First-principles data

When a sheet of VTe2 is calculated with DFT-HSE06, the electron affinity is 4.6 eV.
When VScSi2 in Pmn2_1 is calculated with PET-OMAD-S (machine-learned potential), the formation energy is -0.7 eV per atom.
We ran DFT-PBEsol on zinc-blende gallium(III) antimonide and found that its shear modulus (Hill average) is 29.85 GPa, its Young's modulus (Hill average) is 74.92 GPa, its elastic constant C11 is 78.94 GPa, its elastic constant C12 is 36.98 GPa, its elastic constant C44 is 37.81 GPa and its Poisson's ratio (Hill average) is 0.255. Measurements on it find a shear modulus of 34.2 GPa (isotropic average of measured elastic constants), a Young's modulus of 76 GPa (cubic, 298 K), a C11 of 88.34 GPa (single crystal, 300 K), a C12 of 40.33 GPa (cubic, single crystal, 298 K), a C44 of 43.16 GPa (single crystal, 298 K) and a Poisson's ratio of 0.31 (zincblende).
We ran PBE+D3(BJ) on a nanosheet of magnesium diiodide (180°-twisted bilayer, I-on-I stacking) and found that its binding energy of the two layers is 0.140 J/m².
When ordered LaTeBr0.5Cl0.5 in Pmc2_1 (1:1 superlattice) is calculated with DFT-PBE, the formation energy is -1.9 eV per atom.
When silver metaniobate in R-3c is calculated with DFT-PBEsol, the mean electron effective mass is 0.42 electron masses.
We ran DFT-PBE on Nb3Sb in Pm-3n and found that its theoretical band gap is 0.0 eV. As measured, it has a band gap of 0 eV (A15, a metal, no gap).
We ran DFT-r2SCAN on ReWNb in Cmme (2:2 superlattice) and found that its mean distance from Nb to its 8 nearest neighbours is 2.773 Å.